Simulation summary

Task: estimate the PET-MAD-S 1.6+D3(BJ) (machine-learned potential) result for tetragonal PbSrF4 (P4/nmm, no. 129).
Answer: V/N 16.0 Å^3/atom

Q: What does MACE-MPA-0 (machine-learned potential) give for orthorhombic Sn3Ti2O10 (Cmm2, no. 35)?
A: The V/N is 11.8 Å^3/atom.

Task: estimate the MACE-MPA-0 (machine-learned potential) result for rhombohedral BiLiO3 (R-3c, no. 167) ((0001) plane strained biaxially by +1%).
Answer: V/N 12.6 Å^3/atom

Q: What does LDA give for tetragonal NbZrPb2O6 (P4/mmm, no. 123) (at 4 GPa)?
A: The V/N is 13.2 Å^3/atom.

Task: estimate the LAK result for tetragonal BaTiO3 (P4mm) (-3% biaxial strain in the (100) plane).
Answer: V/N 13.0 Å^3/atom
In experiments on unstrained BaTiO3 (P4mm), the volume is 12.86 Å³/atom (diffraction).

Q: What does optB88-vdW give for tetragonal ZnCdO2 (P-4m2, no. 115)?
A: The V/N is 14.4 Å^3/atom.

Task: estimate the r2SCAN result for HFeS2 (Cmcm) (remark: doubtful).
Answer: V/N 13.6 Å^3/atom

Task: estimate the r2SCAN result for LaYAl2O6 (I-42m).
Answer: V/N 10.5 Å^3/atom

Task: estimate the PBE result for tetragonal CuCo2 (I4/mcm, no. 140).
Answer: V/N 11.9 Å^3/atom

Q: What does r2SCAN+D3(BJ) give for trigonal PbTaS3Te (P3m1, no. 156) (at 0.5 GPa)?
A: The V/N is 24.2 Å^3/atom.

Task: estimate the PET-MAD-S 1.6 (machine-learned potential) result for ZnLiAl (P4mm).
Answer: V/N 16.6 Å^3/atom

Q: What does PBEsol give for CuAu-I ordered GaInAs2 (P-4m2, no. 115) (at 1.5 GPa)?
A: The V/N is 24.8 Å^3/atom.

Q: What does rev-vdW-DF2 give for hexagonal TiWSe2Te2 (P-6m2, no. 187) ((0001) plane strained biaxially by +1.5%)?
A: The V/N is 24.1 Å^3/atom.

Task: estimate the PBE result for rhombohedral In2AuPtGe2 (R-3m, no. 166) (remark: doubtful).
Answer: V/N 22.1 Å^3/atom

Q: What does PET-OMat-S (machine-learned potential) give for YAlO3 (R-3c) (-1.2% uniaxial strain along [0001])?
A: The V/N is 10.3 Å^3/atom.
Experimentally, unstrained YAlO3 (P63/mmc) has a volume of 12.34 Å³/atom (diffraction).

Task: estimate the PBE result for Zr5CN4 (C2/m) (+3% biaxial strain in the (001) plane).
Answer: V/N 12.9 Å^3/atom

Task: estimate the PBE+D3(BJ) result for KGaSSe (P3m1).
Answer: V/N 28.7 Å^3/atom

Task: estimate the SevenNet-l3i5 (machine-learned potential) result for orthorhombic Zr2SrBaO6 (Amm2, no. 38).
Answer: V/N 15.1 Å^3/atom

Task: estimate the SevenNet-l3i5 (machine-learned potential) result for rhombohedral AlLuLa2O6 (R-3, no. 148).
Answer: V/N 12.9 Å^3/atom

Q: What does PBEsol give for orthorhombic Cu2Ni3Co3 (Pmm2, no. 25) ((100) plane strained biaxially by +1%)?
A: The V/N is 10.8 Å^3/atom.

Task: estimate the MACE-MPA-0 (machine-learned potential) result for orthorhombic Co5RuTaTi (Pmm2, no. 25).
Answer: V/N 12.4 Å^3/atom

Task: estimate the PET-MAD-S 1.6 (machine-learned potential) result for orthorhombic Ni4GeSi (Pmn21, no. 31) (under uniaxial strain of +1% in the [010] direction).
Answer: V/N 11.1 Å^3/atom

Q: What does PBE give for orthorhombic ZnMg3O4 (Cmmm, no. 65) (under uniaxial strain of +0.5% in the [100] direction)?
A: The V/N is 9.8 Å^3/atom.

Q: What does PBEsol give for rhombohedral NiCo3Si4 (R3, no. 146) ((11-20) plane strained biaxially by +2%)?
A: The V/N is 10.9 Å^3/atom.